Calculated properties

Calculations on PaU3Sb5 (space group P63/mcm) with r2SCAN+rVV10 (remark: the magnetic order is undecided) yield a largest atomic magnetic moment of 2.60 Bohr magnetons, a μ$_{0M}$ of 0.16 T, an absolute spin polarisation at the Fermi level of 46 % and an energy of the lowest non-ferromagnetic order relative to the ferromagnetic state of 0.0 meV per magnetic atom.
With HSE06 hybrid DFT, we obtain for BiCdO2Cl (space group P21/m) a calculated E$_{g}$ (direct) of 4.29 eV, a density ρ of 6.60 g/cc and an energy relative to the most stable decomposition products of -49 meV/atom.
Calculations on ordered CaZr$_{0.75}$Ti$_{0.25}$O$_{3}$ (space group P$\bar{1}$) with HSE06 hybrid DFT yield an E$_{f}$ of -3.37 eV atom⁻¹.
Calculations on BaPbP$_{2}$S$_{6}$ (space group Pc) with r2SCAN+rVV10 yield a density ρ of 4.05 g/cc, an energy relative to the most stable decomposition products of 7 meV/atom and a cohesive energy of 4.06 eV atom⁻¹.
Calculations on cerussite (PbCO3) (space group Pnma) with r2SCAN meta-GGA yield a mean atomic volume of 13.5 Å3/atom. When it is measured, the volume is 13.54 Å³/atom (diffraction).
Calculations on CdMnRhO4 (space group Imma) with r2SCAN meta-GGA yield a mean atomic volume of 11.9 Å3/atom.
With HSE06 hybrid DFT, we obtain for half-Heusler TiRhSb a calculated bandgap of 1.48 eV.
With r2SCAN+rVV10, we obtain for Ba2PtTe (space group R-3m) a net magnetization of 0.00 μB/atom.
With r2SCAN+rVV10, we obtain for Ge2Si7Cl (space group R-3m) a density ρ of 2.92 g/cc, an energy relative to the most stable decomposition products of 23 meV/atom and a cohesive energy of 4.48 eV atom⁻¹.
Calculations on Na$_{2}$LiPO$_{4}$ (space group Cmc2$_{1}$) with r2SCAN meta-GGA yield a net magnetization of 0.00 μB/atom.
Calculations on NbS$_{4}$ (space group C2/m) with HSEsol yield a mean atomic volume of 23.9 Å3/atom.
With DFT (PBE), we obtain for CsTeF$_{7}$ (space group Cmcm) an E$_{f}$ of -2.17 eV atom⁻¹.
With r2SCAN meta-GGA, we obtain for CsMn$_{2}$As$_{2}$ (space group I4/mmm) a largest atomic magnetic moment of 3.79 Bohr magnetons, a μ$_{0M}$ of 0.00 T, an absolute spin polarisation at the Fermi level of 0.0 % and an energy of the lowest non-ferromagnetic order relative to the ferromagnetic state of -178 meV per magnetic atom.
Calculations on cubic perovskite CsYbF$_{3}$ with PBE0 yield a mean atomic volume of 20.1 Å3/atom.
With HSE06 hybrid DFT, we obtain for inverse spinel NiCo$_{2}$O$_{4}$ (space group Imma) a mean atomic volume of 9.5 Å3/atom.
With r2SCAN+rVV10, we obtain for Pb$_{2}$LuNbO$_{6}$ (space group R3) a mean atomic volume of 14.1 Å3/atom.
With r2SCAN+D4, we obtain for LiTeF$_{5}$ (space group P4/n) an E$_{f}$ of -2.54 eV atom⁻¹.
Calculations on ordered W$_{0.5}$Mo$_{0.5}$F$_{3}$ (space group P2$_{1}$/c) with r2SCAN+U yield a largest atomic magnetic moment of 1.75 Bohr magnetons, a μ$_{0M}$ of 0.00 T and an energy of the lowest non-ferromagnetic order relative to the ferromagnetic state of -12 meV per magnetic atom.
Calculations on Pt2ZrS4 (space group I41/a) with r2SCAN meta-GGA yield an incompressibility of 127 GPa.
With r2SCAN meta-GGA, we obtain for Li2Ca2Ta3O10 (space group I4/mmm) a mean energy of the filled oxygen p states of -6.53 eV.
Calculations on Ba$_{2}$MnAlAsO$_{3}$ (space group P4/nmm) with r2SCAN meta-GGA yield a net magnetization of 0.00 μB/atom.
Calculations on Ba$_{4}$CuO$_{5}$ (space group Cmcm) with r2SCAN+rVV10 yield an E$_{f}$ of -2.46 eV atom⁻¹.
Calculations on TiZnGe (space group P6$_{3}$/mmc) with r2SCAN meta-GGA yield a largest atomic magnetic moment of 0.40 Bohr magnetons, a μ$_{0M}$ of 0.12 T, an absolute spin polarisation at the Fermi level of 25 % and an energy of the lowest non-ferromagnetic order relative to the ferromagnetic state of 0.0 meV per magnetic atom.
With DFT (PBE), we obtain for LiSi$_{2}$BO$_{6}$ (space group C2) a mean atomic volume of 11.2 Å3/atom. As measured, LiSi2BO6 (P21) has a volume of 11.12 Å³/atom (diffraction).